DFT results

crystal	space group	case	experiment	method	calculated min. direct gap [eV]
tetragonal Sr<sub>3</sub>HfZr<sub>2</sub>O<sub>9</sub>	P4/mmm, No. 123	-1% uniaxial strain parallel to [001]	-	HSE06@PBE	5.576
monoclinic Pb<sub>3</sub>Ti<sub>2</sub>SnO<sub>9</sub>	Cm, No. 8	-	-	PBEsol	2.603
argutite (GeO<sub>2</sub>)	-	under biaxial strain of -2% in the (001) plane	unstrained GeO2 (rutile, P42/mnm): band gap = 4.68 eV (10 K, optical absorption)	PBEsol	1.329
γ-InSe	R3m, No. 160	-	smallest direct gap = 1.35 eV (rhombohedral)	r2SCAN+D3(BJ)	0.657
GaAs	-	under 3 GPa	GaAs (ZnS type, F-43m) at ambient pressure: band gap = 1.35 eV (298 K)	MS2	1.242
corundum-type Mg<sub>4</sub>Ta<sub>2</sub>O<sub>9</sub>	-	under biaxial strain of +3% in the (11-20) plane	-	HSE06@PBE	6.163
hexagonal ordered Na<sub>0.5</sub>Li<sub>0.5</sub>BaAs	P-62m, No. 189	-	-	PBE+D3(BJ)	0.754
cubic KTaO<sub>3</sub>	Pm-3m, No. 221	-	smallest direct gap = 4.15 eV (295 K, spectroscopic ellipsometry)	HSE06@PBE	4.535
orthorhombic ordered Sn<sub>0.5</sub>Si<sub>0.5</sub>O<sub>2</sub>	Cmmm, No. 65	-	-	PBE0@PBE	4.749
monoclinic ordered Sn<sub>0.25</sub>Ge<sub>0.75</sub>S<sub>0.25</sub>Se<sub>0.75</sub>	Pm, No. 6	+1.2% uniaxial strain parallel to [010]	-	LDA	0.658
trigonal ordered In<sub>0.75</sub>Ga<sub>0.25</sub>Se<sub>0.75</sub>S<sub>0.25</sub>	P3m1, No. 156	-	-	B3LYP	1.588
Na3LiS4	P3m1	-2% biaxial strain in the (0001) plane	-	r2SCAN0	3.184